DFT results

[HISS] In2GaTeSe2 in P3m1, +0.8% uniaxial strain along [11-20]: calculated smallest direct gap = 1.004 eV
[HISS] SnPtS2Se2 in P-3m1: calculated smallest direct gap = 2.195 eV
[HSE06] Au2 Cs4 P1 Sb1 in No. 38: calculated smallest direct gap = 1.667 eV
[HSE06] Al1 Au1 Te4 Zn2 in No. 121: calculated smallest direct gap = 1.675 eV
[evGW0@r2SCAN] AgInTe2 (silver indium telluride) in No. 121, (110) biaxial strain, ε = +1%: calculated smallest direct gap = 1.917 eV; vs observed: unstrained AgInTe2 (I-42d): smallest direct gap = 1.12 eV (300 K, absorption)
[HSE06] Ba3Sr4O7 in Immm, -3.6% uniaxial strain along [001], other dimensions held: calculated smallest direct gap = 3.772 eV
[HSE06] CuBC4N4 (copper(I) tetracyanoborate) in No. 215: calculated smallest direct gap = 4.951 eV
[HSE06] Si6CSn2Ge3 in C2, +1.6% biaxial strain in the (001) plane, other dimensions held: calculated smallest direct gap = 0.458 eV
[HSE06+D3(BJ)] Bi1 S6 Sb3 in No. 8: calculated smallest direct gap = 1.100 eV
[optB88-vdW] Br6 La1 Rb3 in No. 12: calculated smallest direct gap = 4.290 eV
[HSE06] Hg1 Te2 Zn1 in No. 122: calculated smallest direct gap = 0.955 eV
[r2SCAN-L] rutile germanium dioxide in No. 136: calculated smallest direct gap = 1.800 eV; vs observed: band gap = 4.68 eV (rutile, 10 K, optical absorption)
[HSE12s] Hf1 S1 Se1 in No. 156, (0001) biaxial strain, ε = -1.5%: calculated smallest direct gap = 2.395 eV
[HSE06] K2TeSe3 in Cc, on the lattice of K2TeS3: calculated smallest direct gap = 2.596 eV
[HSE06] Ag2HgSiS3Te in Cm: calculated smallest direct gap = 1.376 eV
[HSE06] Ba2 Hf1 O6 Zr1 in No. 123, (001) biaxial strain, ε = -1.6%: calculated smallest direct gap = 4.906 eV
[r2SCAN] Be1 Cd2 Se5 Zn2 in No. 44: calculated smallest direct gap = 1.628 eV
[PBEsol+D3(BJ)] AgNO3 (silver nitrate) in No. 18: calculated smallest direct gap = 1.869 eV
[HSE06] Rb2AgIrF6 in Fm-3m: calculated smallest direct gap = 3.621 eV
[HSE06] Cl2 Hg1 Sb2 Se2 in No. 12, (001) biaxial strain, ε = +2.4%: calculated smallest direct gap = 1.471 eV
[r2SCAN+D4] Al1 In3 N4 in No. 38: calculated smallest direct gap = 0.544 eV
[mBJ] S2 Se1 Zn3 in No. 160, (0001) biaxial strain, ε = +1.5%: calculated smallest direct gap = 3.096 eV
[DD-r2SCANH+SOC] Hf2GeS4Se2 in Cm: calculated smallest direct gap = 1.396 eV
[HSE06] As2 Ga5 In1 P4 in No. 156, using the InAl5P4As2 cell parameters: calculated smallest direct gap = 1.191 eV
[DD-PBE0] zinc aluminate spinel, uniaxially strained by -2.25% along [111], zero transverse strain: calculated smallest direct gap = 7.446 eV
[DD-RSH-CAM] Au1 Br1 Rb2 in No. 166, using the Rb2AuCl cell parameters: calculated smallest direct gap = 4.449 eV
[HSE06] K2 La1 O4 Y1 in No. 10, +3.38% [010]/[001] shear strain: calculated smallest direct gap = 5.077 eV
[DD-r2SCANH] R-niobium pentoxide in No. 12: calculated smallest direct gap = 5.138 eV; vs observed: Nb2O5 (orthorhombic, Pbam): band gap = 3.5 eV
[RS-DDH] Pt1 S10 Sn2 Zr2 in No. 164, at p = 1.5 GPa: calculated smallest direct gap = 1.819 eV
[GW (G₀W₀@r2SCAN)] tetradymite-type Bi2Te2Se in No. 166, +5.4% [11-20]/[1-100] shear strain: calculated smallest direct gap = 0.543 eV; vs observed: unstrained Bi2Te2Se (kawazulite, rhombohedral tetradymite-type, R-3m): band gap = 0.3 eV (single crystal, 295 K, infrared reflectance with Kramers-Kronig analysis)
[HSE06] Br4 Rb2 Se1 in No. 139, (110) biaxial strain, ε = +2%: calculated smallest direct gap = 2.975 eV
[HISS] Ca4 F4 O1 S1 in No. 12: calculated smallest direct gap = 6.085 eV